DFT results

Crystal & Symmetry & Theory & Mean atomic volume [Å^3/atom] & experiment \\
\hline
Ni4MnFe3 & I4/mmm & PBEsol & 10.8 & - \\
KAs & P2$_{1}$2$_{1}$2$_{1}$, #19 & r²SCAN+D3(BJ) & 30.2 & volume = 31.13 Å³/atom (293 K, diffraction) \\
TiIrGe & Pnma, #62 & r2SCAN & 15.2 & - \\
matlockite-type BaFI & P4/nmm & PBEsol & 28.1 & volume = 28.74 Å³/atom (diffraction) \\
Cs2Cu2CrTe4 & C2/m & r²SCAN+rVV10 & 29.7 & - \\
ordered InTe$_{0.5}$S$_{2.5}$ & P1, #1 & r2SCAN & 29.0 & - \\
In$_{3}$PAs$_{2}$ & Imm2, #44 & PET-MAD-S 1.6 (machine-learned potential) & 27.5 & - \\
Mg3Lu3Ir2Au & P-62m & r2SCAN & 20.1 & - \\
BaMgF4 & Cmc21 & HSE06 & 14.8 & volume = 14.43 Å³/atom (10 K, diffraction) \\
Ga$_{3}$Al$_{2}$As$_{3}$PSb & C2, #5 & HSE06 & 23.5 & - \\
Ag$_{2}$HgGeSeTe$_{3}$ & Cm, #8 & PET-MAD-S 1.6 (machine-learned potential) & 30.8 & - \\
Y7Ni2Te2 & Imm2 & HSE06 & 26.6 & - \\
Pb$_{7}$Ga$_{2}$ & P$\bar{3}$1m, #162 & PET-MAD-S 1.6 (machine-learned potential) & 29.1 & - \\
FeSi & Pm-3m & PBEsol & 10.3 & - \\
Ag$_{2}$In$_{3}$ & P4/mbm, #127 & PET-OMat-S (machine-learned potential) & 23.8 & - \\
VOs & Pm-3m & LDA & 13.1 & - \\